Simulation summary

crystal	space group	case	theory	remark	result	experiment
L10 FePt	-	+0.5% biaxial strain in the (001) plane	LDA (VWN)	-	DOS within ~0.2 eV of EF 0.694 states/eV per atom; average electron speed at the Fermi level 4.832 10⁵ m/s; spin polarization P close to the Fermi level -31.04 %; highest spin moment of any atom 2.829 Bohr magnetons	FePt (P4/mmm): ordered moment = 2.8 μB (for Fe, by neutron diffraction, on a bulk sample)
TiMoSi2	Pmm2	-0.75% biaxial strain in the (001) plane	LDA	-	DOS within ~0.2 eV of EF 0.463 states/eV per atom; average electron speed at the Fermi level 5.167 10⁵ m/s; strain energy Es 1.684 meV atom⁻¹; mean in-plane stress (negative in compression) -2.318 GPa	-
LuNi2B2C	I4/mmm	+0.5% biaxial strain in the (110) plane	r2SCAN	-	DOS within ~0.2 eV of EF 0.477 states/eV per atom; strain energy Es 0.590 meV atom⁻¹; mean in-plane stress (negative in compression) 2.094 GPa	-
KHgCl3	Pm-3m	at 0.5 GPa	LDA	-	DOS within ~0.2 eV of EF 0.083 states/eV per atom	-
MnFePtNi	Pmmm	-	PBEsol	-	DOS within ~0.2 eV of EF 1.055 states/eV per atom; spin polarization P close to the Fermi level -43.06 %; highest spin moment of any atom 3.291 Bohr magnetons	-
Ti2CS2	I4/mmm	-	optB88-vdW	doubtful	DOS within ~0.2 eV of EF 0.247 states/eV per atom	-
Zr5C3Si2	R-3m	at 3 GPa	r2SCAN	doubtful: the average over energy may be far from the value at the Fermi level itself, and can even change the other way	DOS within ~0.2 eV of EF 0.303 states/eV per atom	-
MnFeCo3Ni3	P4mm	+2.25% biaxial strain in the (001) plane, other dimensions held	PBEsol	-	DOS within ~0.2 eV of EF 1.138 states/eV per atom; spin polarization P close to the Fermi level -13.79 %; highest spin moment of any atom 2.799 Bohr magnetons; mean in-plane stress (negative in compression) 8.529 GPa	-
cubic Laves phase ScCo2	-	-	vdW-DF-C09	-	DOS within ~0.2 eV of EF 1.204 states/eV per atom; spin polarization P close to the Fermi level -24.88 %; highest spin moment of any atom 0.233 Bohr magnetons	-
MgCuPCl	I-4m2	-	PBE	-	DOS within ~0.2 eV of EF 0.458 states/eV per atom	-
PdSi	P4/nmm	-	PBEsol	-	DOS within ~0.2 eV of EF 0.246 states/eV per atom; average electron speed at the Fermi level 7.304 10⁵ m/s	-
TiNb	Cmmm	-	TPSS	-	DOS within ~0.2 eV of EF 1.598 states/eV per atom; average electron speed at the Fermi level 3.836 10⁵ m/s	-